Simulation summary

Formula  Symmetry  System  Theory  Remark  Result  measured
L12 AuCu3  -  -  LDA  -  DOS near EF (about ±0.2 eV) 0.265 states/eV per atom; Fermi-surface average of vF 8.708 10⁵ m/s  -
Ga3P2As  P3m1  +2.25% uniaxial strain along [0001]  GFN1-xTB (tight binding)  -  ΔE vs. the undeformed cell 3.935 meV atom⁻¹; tension-positive uniaxial stress 2.434 GPa  -
HfSiC2  P6_3mc  -  SCAN  doubtful: it includes the strain energy of another functional's geometry  E_f -0.2 eV/atom  -
Cs2NaNi3F12  C2/m  -  PBE+U  -  max. atomic spin moment ms 1.080 μB  -
HfTiGe2  Pmn21  -  PET-OMAD-S (machine-learned potential)  without LO-TO splitting  highest Γ-point phonon frequency 280 1/cm  -
wurtzite ZnTe  P63mc  -  PBEsol  -  K0 50 GPa  ZnTe (zincblende, F-43m): bulk modulus 51 GPa
zinc-blende AlP  F-43m  -  PBE  without LO-TO splitting  highest Γ-point phonon frequency 433 1/cm  zone-centre TO phonon 54.6 meV (300 K)
lacunar spinel Mo4AlS8  F-43m  at 4.5 GPa  LDA  doubtful: the smearing may have much effect on the result  magnetization M 0.0 Bohr magnetons per atom  -
PbSnSTe  Pmmn  +2.4% uniaxial strain along [001]  PBE  -  lowest q = 0 optical phonon frequency ν_opt (minus sign if imaginary) -55.56 1/cm  -
YLaCl6  P-6  -  r2SCAN  -  cell volume per atom 25 Å³ per atom  -
HgBe2S2Se  Imm2  -  PBEsol  -  E_f -0.7 eV/atom  -
GaAl3O6  Cm  -1% uniaxial strain along [100]  PET-MAD-S 1.6+D3(BJ) (machine-learned potential)  -  cell volume per atom 10 Å³ per atom  -
Ca2TiSnO6  P4/mmm  -  LAK  -  orientationally averaged effective hole mass (harmonic average) 1.162 m_e  -
VO2  I4/mmm  +2% uniaxial strain along [001]  SevenNet-0 (machine-learned potential)  -  cell volume per atom 25 Å³ per atom  unstrained VO2 (P21/c): volume 9.84 Å³/atom (diffraction)
Li2TaSbO6  R-3  -  PBEsol  -  lowest q = 0 optical phonon frequency ν_opt (minus sign if imaginary) -64.60 1/cm  -
Ba2ZrHfO6  Fm-3m  -  PBEsol  doubtful  orientationally averaged effective hole mass (harmonic average) 1.210 m_e  -